Simulation summary

We ran PET-OMat-S (machine-learned potential) on tetragonal V₂RhPd₂ (space group #139) and found that its cell volume per atom is 14.2 Å^3/atom.
We ran DFT (r2SCAN) on rhombohedral RbClF₆ (space group #148) and found that its cell volume per atom is 15.0 Å^3/atom.
When monoclinic ordered Pt₅In₂.₅Ga₀.₅ (space group #10) is calculated with hybrid DFT (HSE06), the cell volume per atom is 16.5 Å^3/atom.
We ran MACE-MPA-0 (machine-learned potential) on orthorhombic LaScCo₂GeSi (space group #44) (remark: doubtful: it relaxed to a cell whose proportions differ from the given one's by over 8%) and found that its cell volume per atom is 18.3 Å^3/atom.
When tetragonal Mn₈Si (space group #139) is calculated with DFT-PBEsol, the cell volume per atom is 10.5 Å^3/atom.
When orthorhombic NaCu₃ZrSe₂S₂ (space group #35) is calculated with DFT (LDA), the cell volume per atom is 20.6 Å^3/atom.
We ran DFT (r2SCAN) on cubic SrPtIn (space group #198) and found that its cell volume per atom is 29.0 Å^3/atom.
When orthorhombic Y₃BiO₄Se₂ (space group #38) is calculated with HSE03+SOC, the cell volume per atom is 17.7 Å^3/atom.
When orthorhombic CsBr₃ (space group #62) is calculated with DFT-PBEsol, the cell volume per atom is 38.5 Å^3/atom.
We ran DFT-PBEsol on monoclinic BiSb₃W₂O₁₂ (space group #8) and found that its cell volume per atom is 13.7 Å^3/atom.
We ran HSE12 on AgPd3Zn2Si4 (space group C2) and found that its cell volume per atom is 16.4 Å^3/atom.
We ran MACE-MPA-0 (machine-learned potential) on orthorhombic Fe₄Pd₃Pt₂ (space group #44) and found that its cell volume per atom is 14.3 Å^3/atom.
We ran MACE-MPA-0 (machine-learned potential) on hexagonal Sc₃Hf₃MnTeSe (space group #174) and found that its cell volume per atom is 20.6 Å^3/atom.
We ran MACE-MPA-0 (machine-learned potential) on Ba2BiSbO6 (space group C2/m) and found that its cell volume per atom is 16.3 Å^3/atom. When it is measured, the volume is 15.54 Å³/atom (diffraction).
When In3P2Sb (space group Cmc21) is calculated with PET-OMAD-S (machine-learned potential), the cell volume per atom is 28.2 Å^3/atom.
We ran PET-OMat-S (machine-learned potential) on WCoPt (space group Imm2) and found that its cell volume per atom is 14.0 Å^3/atom.
We ran PET-OMat-S (machine-learned potential) on V6GeAs (space group Pm-3) and found that its cell volume per atom is 13.4 Å^3/atom.
We ran PET-MAD-S 1.6 (machine-learned potential) on tetragonal TiAuGa₂ (space group #123) and found that its cell volume per atom is 15.8 Å^3/atom.
We ran DFT (r2SCAN) on triclinic W₄Mo₄CoNi (space group #1) and found that its cell volume per atom is 15.0 Å^3/atom.
We ran DFT (r2SCAN) on rhombohedral In₃S (space group #166) and found that its cell volume per atom is 25.3 Å^3/atom.
We ran PET-OMAD-S (machine-learned potential) on Nb5Al3 (space group I4/mcm) and found that its cell volume per atom is 16.9 Å^3/atom.
When triclinic Pd₂Au₈InSn (space group #2) is calculated with PET-OMat-S (machine-learned potential), the cell volume per atom is 18.2 Å^3/atom.
We ran r²SCAN+rVV10 on trigonal LaAuAsH (space group #156) and found that its cell volume per atom is 18.6 Å^3/atom.
We ran DFT (LDA) on ellisite (Tl3AsS3) (space group R3m) and found that its cell volume per atom is 24.6 Å^3/atom. When it is measured, the volume is 26.41 Å³/atom (diffraction).